Computed values

Calculations on Au3As in Pm-3m with WC yield a volume of 29.2 Å³ per atom.

With PBEsol, we obtain for ordered InP0.75As0.25 in P3m1, #156 (+1.6% uniaxial strain along [0001]) a min. optical phonon freq. at Γ (imag. as negative) of 38.41 cm-1.

With PBEsol, we obtain for Ca2CdO3 in Immm a min. optical phonon freq. at Γ (imag. as negative) of -195.7 cm-1.

Calculations on WBaSe4 in I41/a, #88 with B3LYP yield a calculated bandgap energy of 2.04 eV.

With LDA, we obtain for KAg2SbSe4 in I-42m a density of states within about 0.2 eV of the Fermi energy of 0.034 states/eV per atom.

With r2SCAN, we obtain for Ta2V3Cr in R-3m a unit cell dimension a of 5.020 Å, a lattice constant c of 12.04 Å, a crystal density of 10.74 g/cc and an average nearest-neighbour interatomic distance of 2.616 Å.

Calculations on AuNi2Lu3 in P4/mmm, #123 with MACE-MPA-0 (machine-learned potential) yield a bulk modulus B of 86 GPa.

Calculations on Zn2Ag2CaBa in P-3m1, #164 with PET-MAD-S 1.6 (machine-learned potential) yield an elastic tensor component C44 of 14.66 GPa, a Poisson's ratio νH in the Hill approximation of 0.338, a polycrystalline longitudinal elastic wave velocity vl of 3.239 km/s, a shear sound speed (polycrystalline) of 1.602 km/s and a Debye temperature from elastic constants of 182.2 K.

With PBEsol, we obtain for HgAg2GeSe4 in I-4, #82 a min. optical phonon freq. at Γ (imag. as negative) of 15.08 cm-1.

With HSE06+BSE, we obtain for Fr2BaSrF6 in Fm-3m a n at 589 nm including e–h interaction of 1.570.

Calculations on Cu4ScY in C2/m, #12 with PBEsol yield a crystal density of 6.785 g/cc, an average nearest-neighbour interatomic distance of 2.648 Å, a unit cell dimension a of 8.915 Å, a b of 3.386 Å, a lattice constant c of 6.708 Å and a cell angle beta (conventional cell) of 110.3 degrees.

Calculations on SnInCu10 in C2/m, #12 (-2.4% biaxial strain in the (010) plane) with PBEsol (remark: doubtful) yield a density of states within about 0.4 eV of the Fermi energy of 0.276 states/eV per atom.

Calculations on Pd4ZnSr in Cmmm, #65 with PBEsol yield a formation energy from the elements of -0.52 eV/atom.

Calculations on LaAgCdP2 in P3m1 (on the lattice of LaAgCdAs2) with PBEsol+D3(BJ) yield a calculated lowest direct bandgap of 0.602 eV.

Calculations on Nb2Fe in P-3m1 (on the lattice of Nb2Ru) with HSE06 yield a density of states within about 0.2 eV of the Fermi energy of 0.844 states/eV per atom, a spin polarization near EF of -1.14 % and a maximum spin magnetic moment on a single atom of 2.988 Bohr magnetons.

With SCAN+rVV10, we obtain for InAuPd2 in P4/mmm, #123 a density of states within about 0.2 eV of the Fermi energy of 0.167 states/eV per atom and an avg. Fermi velocity vF of 6.548 10⁵ m/s.

When unstrained IrO2 (rutile, P42/mnm) is measured, the highest zone-centre phonon is 752 cm⁻¹ (Raman scattering). Calculations on iridium oxide (IrO2) in P42/mnm, #136 (+2% uniaxial strain along [100], other dimensions held) with r2SCAN (remark: without LO-TO splitting) yield a highest-frequency Γ mode without LO–TO splitting of 721 cm-1.

Calculations on NiCuCaP2 in I-4m2, #119 with HSE06 yield a formation energy from the elements of -0.77 eV/atom.

Calculations on Ir3Ti2Sr in P4/mmm, #123 with SevenNet-l3i5 (machine-learned potential) yield a volume of 17.8 Å³ per atom.

With HSE06, we obtain for Na4CaSb2 in R-3m (remark: doubtful: it includes the strain energy of another functional's geometry) a formation energy from the elements of -0.64 eV/atom.

With PBEsol, we obtain for Nb3Mo3RuIr in Pmm2 a Debye temperature from elastic constants of 406.4 K.

With PET-OMat-S (machine-learned potential), we obtain for Zn2WTi5 in I4/mmm, #139 a bulk modulus B of 116 GPa.

With MS2, we obtain for Hg3Cd3S5Se in P3m1 (remark: doubtful: the gap is so narrow that the bands may be crossed or inverted) a calculated bandgap energy of 0.07 eV.

Calculations on RbNa2TaSe4 in I-42m with PET-OMat-S (machine-learned potential) yield a volume of 33.1 Å³ per atom.